First-principles data

r2SCAN meta-GGA predicts that Hf₃Ti₃AlIn [#25] has a density of states within about 0.4 eV of the Fermi energy of 0.883 states/eV per atom and an excess enthalpy over a mechanical mixture of Pmm2 Hf₃Ti₃Al₂ and Pmm2 Hf₃Ti₃In₂ of 11.71 meV/atom. DFT (PBEsol) gives a neutral calcium-on-strontium antisite defect (Ca_Sr) in SrCa₂Ga₂ [#127] (30-atom cell) a density of states within about 0.4 eV of the Fermi energy of 0.816 states/eV per atom. DFT (PBEsol) predicts that Ca₃Co₂O₆ [#167] has a density of states within about 0.4 eV of the Fermi energy of 0.465 states/eV per atom, a degree of spin polarisation around EF of -65.28 % and a largest on-site spin moment of 2.708 Bohr magnetons. In the lab, it shows an ordered moment of 5.25 μB (trigonal, single crystal, for Co, magnetometry). HSEsol predicts that NbRh [Pmma] has a density of states within about 0.4 eV of the Fermi energy of 0.729 states/eV per atom. MS-PBEl gives a neutral platinum-on-gallium antisite defect (Pt_Ga) in CaScPt₂Ga₂ [#164] (36-atom cell) a density of states within about 0.4 eV of the Fermi energy of 0.554 states/eV per atom. HSE06 hybrid DFT gives a neutral selenium interstitial (Seᵢ) in Y₄GeBiSe₂ [#10] (32-atom cell) a density of states within about 0.4 eV of the Fermi energy of 0.233 states/eV per atom. rev-vdW-DF2 predicts that aluminum on the silicon site (Al_Si) in SrRh₂SiGe [#67] (1 in 6) has a density of states within about 0.4 eV of the Fermi energy of 0.489 states/eV per atom. r²SCAN+SOC gives Nb2Pd4InGa [Pmmm] a density of states within about 0.4 eV of the Fermi energy of 0.622 states/eV per atom. MS0 gives CaMgLa₂ [#99] a density of states within about 0.4 eV of the Fermi energy of 1.139 states/eV per atom. SOGGA predicts that oxygen on the nitrogen site (O_N) (site 1 of 3) in Zr₇C₂N₅ [#2] (1 in 10) has a density of states within about 0.4 eV of the Fermi energy of 0.300 states/eV per atom. r2SCAN meta-GGA predicts that rhombohedral Y₂Fe₁₇ [#166] has a density of states within about 0.4 eV of the Fermi energy of 0.598 states/eV per atom, a degree of spin polarisation around EF of -52.87 % and a largest on-site spin moment of 2.916 Bohr magnetons. In experiments on it, the ordered moment is 1.87 μB (for Fe, 10 K, neutron powder diffraction). DFT (PBEsol) predicts that a neutral magnesium monovacancy (V_Mg) (12-fold site) in BaMg₆Ga₄ [#187] (33-atom cell) has a density of states within about 0.4 eV of the Fermi energy of 0.340 states/eV per atom. HSE06 hybrid DFT gives Al substituting for Sn in La5Sn2O12 [C2/m] (1 in 4) a density of states within about 0.4 eV of the Fermi energy of 0.707 states/eV per atom. DFT (PBEsol) gives niobium diboride (NbB₂) [#164] a density of states within about 0.4 eV of the Fermi energy of 0.338 states/eV per atom. DFT-LDA gives Cr3Si-type trimolybdenum silicide a density of states within about 0.4 eV of the Fermi energy of 0.492 states/eV per atom. DFT (PBEsol) predicts that a neutral platinum monovacancy (V_Pt) (site 5 of 5) in MgHfPt₁₄ [#123] (32-atom cell) has a density of states within about 0.4 eV of the Fermi energy of 1.049 states/eV per atom.